{"formula": "MgHgSeTe", "sg": "P3m1", "xc": "PBEsol", "volume [Å³ per atom]": 30.9}
{"formula": "ordered Sr0.5Ca0.5Zr0.5Ti0.5O3", "sg": "F-43m", "xc": "PBE", "volume [Å³ per atom]": 13.1}
{"formula": "ordered Hg0.5Zn0.5S0.5Se0.5", "sg": "R3m", "xc": "Stillinger-Weber (force field)", "volume [Å³ per atom]": 23.8}
{"formula": "Hf2Li6O7", "sg": "C2/c", "case": "(001) biaxial strain, ε = -1.5%", "xc": "PET-OMat-S (machine-learned potential)", "volume [Å³ per atom]": 10.2}
{"formula": "FHK2", "sg": "P4/mmm", "xc": "PBEsol", "volume [Å³ per atom]": 19.9}
{"formula": "NZr", "sg": "P63/mmc", "xc": "AM05", "volume [Å³ per atom]": 11.8, "lab value": "NZr (Fm-3m): volume 11.99 Å³/atom (diffraction)"}
{"formula": "Sc2In", "sg": "P63/mmc", "case": "-1.2% biaxial strain in the (10-10) plane", "xc": "PBEsol", "volume [Å³ per atom]": 22.0}
{"formula": "ordered Ga1.5Al0.5AsBi", "sg": "P3m1", "xc": "PET-MAD-S 1.6 (machine-learned potential)", "volume [Å³ per atom]": 27.3}
{"formula": "CuAu-ordered GaP0.5As0.5", "sg": "P-4m2", "xc": "LDA", "volume [Å³ per atom]": 21.2}
{"formula": "La4CuAlO8", "sg": "C2/m", "case": "+2.4% biaxial strain in the (010) plane", "xc": "PBEsol", "volume [Å³ per atom]": 13.7}
{"formula": "Fe2In2Pb3Rh2", "sg": "Fmmm", "xc": "PBE", "volume [Å³ per atom]": 20.6}
{"formula": "Ag", "sg": "R-3m", "xc": "MACE-MPA-0 (machine-learned potential)", "volume [Å³ per atom]": 18.0, "lab value": "Ag (Fm-3m): volume 16.87 Å³/atom (diffraction)"}
{"formula": "LiBaAs", "sg": "P-6m2", "case": "+1.2% biaxial strain in the (0001) plane", "xc": "SevenNet-l3i5 (machine-learned potential)", "volume [Å³ per atom]": 28.3}
{"formula": "LiPd3", "sg": "Pm-3m", "xc": "PBEsol", "volume [Å³ per atom]": 14.0}
{"formula": "epsilon-H2Zr", "xc": "r2SCAN", "volume [Å³ per atom]": 9.2, "lab value": "volume 9.09 Å³/atom (diffraction)"}
{"formula": "CuMn3Zn4", "sg": "Im-3m", "case": "(111) biaxial strain, ε = -3%", "xc": "SevenNet-0 (machine-learned potential)", "volume [Å³ per atom]": 13.2}
{"formula": "Cs2SiF6", "sg": "Fm-3m", "xc": "LDA", "volume [Å³ per atom]": 17.2, "lab value": "volume 19.52 Å³/atom (diffraction)"}
{"formula": "willemite-II Si3N4", "sg": "I-43d", "case": "at 8 GPa", "xc": "SevenNet-0 (machine-learned potential)", "volume [Å³ per atom]": 9.5, "lab value": "Si3N4 (P63/m) at ambient pressure: volume 10.40 Å³/atom (295 K, diffraction)"}
{"formula": "Si4TaTi", "sg": "Amm2", "xc": "MACE-MPA-0 (machine-learned potential)", "volume [Å³ per atom]": 14.5}
{"formula": "VMoSe3Te", "sg": "P3m1", "xc": "PBE+D3(BJ)", "volume [Å³ per atom]": 20.5}
{"formula": "ordered KCd0.5Zn0.5Sb", "sg": "P-6m2", "xc": "PET-MAD-S 1.6 (machine-learned potential)", "volume [Å³ per atom]": 32.8}
{"formula": "NbSi6W2", "sg": "C2/m", "xc": "PET-MAD-S 1.6 (machine-learned potential)", "volume [Å³ per atom]": 13.7}
{"formula": "NiO6Pr2Ti", "sg": "Fm-3m", "case": "external pressure of 12 GPa", "xc": "PBEsol", "volume [Å³ per atom]": 10.6}
{"formula": "HfTiSi2", "sg": "Cmmm", "xc": "vdW-DF-cx", "volume [Å³ per atom]": 16.0}